Calculated properties

| crystal | space group | case | experiment | method | volume [Å³ per atom] |
|---|---|---|---|---|---|
| Mo2Cs3Br9 | R3m, rhombohedral | - | Mo2Cs3Br9 (P63/mmc): volume 33.06 Å³/atom (diffraction) | r²SCAN+rVV10 | 32.6 |
| rhombohedral BiI3 | - | nonmagnetic calculation | BiI3 (R-3): volume 42.23 Å³/atom (diffraction) | r²SCAN+rVV10 | 42.9 |
| Mn6CoCa3O16 | Cm, monoclinic | - | - | r2SCAN | 11.1 |
| K2CuMoF6 | P-3m1 | - | - | r²SCANh | 15.8 |